Computed values

Compound	Symmetry	System	Theory	Average volume per atom [Å^3/atom]	experimental value
LiCaRuGa3	R3m	-	r²SCAN+SOC	17.5	-
CsZnInBr2Cl4	C2	-	PET-OMat-S (machine-learned potential)	34.7	-
Rh2PdZn3	P4/mmm	+0.5% biaxial strain in the (100) plane	vdW-DF2	15.4	-
YTiNi4Ga2	P-6m2	-	SOGGA	14.2	-
Ta3W5	Cmmm	-	DFT (PBEsol)	16.3	-
Hf4C3N	Pm-3m	-	DFT-LDA	11.8	-
CO2	C2/c	-	PET-OMAD-S+D3(BJ) (machine-learned potential)	16.1	CO2 (Pa-3): volume 14.82 Å³/atom (150 K, diffraction)
CsRbLi3Br5	Cm	-	DFT (PBEsol)	29.1	-